| formula | space group | case | theory | volume per atom [Å³/atom] | experiment |
|---|---|---|---|---|---|
| In2STe2 | R-3m, rhombohedral | - | rev-vdW-DF2 | 28.1 | - |
| CuAl2-type iron digermanide | - | [100] axis strained uniaxially by +1% | MACE-MPA-0 (machine-learned potential) | 14.7 | - |
| cadmium sulphide | P4_2/mnm, tetragonal | - | PET-OMAD-S+D3(BJ) (machine-learned potential) | 25.3 | CdS (F-43m): volume 24.81 Å³/atom (diffraction) |
| AuAl3In2Se8 | P-4, tetragonal | - | DFT-r2SCAN | 26.3 | - |
| Ba2Pd3 | R-3m, rhombohedral | - | DFT-r2SCAN | 28.9 | - |
| C4H4N6O5 | P2_1/c, monoclinic | - | r²SCAN+D3(BJ) | 9.5 | volume 9.84 Å³/atom (294 K, diffraction) |
| BaAgPb6 | P4/mmm, tetragonal | - | PET-MAD-S 1.6 (machine-learned potential) | 33.9 | - |
| Mo3Al | Fm-3m, cubic | - | PET-OMat-S (machine-learned potential) | 15.5 | - |
| Ba5AuZn4 | P4/mmm, tetragonal | [100] axis strained uniaxially by +1.5% | PET-MAD-S 1.6 (machine-learned potential) | 33.4 | - |
| Po3AsP | P2/c, monoclinic | (100) biaxial strain, ε = +2.25% | PET-MAD-S 1.6+D3(BJ) (machine-learned potential) | 30.5 | - |
| InAu2SnBi | C2/m, monoclinic | - | HISS | 25.0 | - |
| CuZr2Sb3 | P-4m2 | - | DFT-r2SCAN | 22.2 | volume 22.51 Å³/atom (diffraction) |
| Co4PtCu | P-6, hexagonal | - | DFT-PBEsol | 11.4 | - |
| YScTaNbO8 | P2, monoclinic | [100] axis strained uniaxially by +2% | DFT-r2SCAN | 12.2 | - |
| SrBa2As2 | P-3m1 | - | DFT-r2SCAN | 36.6 | - |
| fcc zirconium | - | - | DFT-r2SCAN | 23.3 | Zr (Im-3m): volume 23.72 Å³/atom (diffraction) |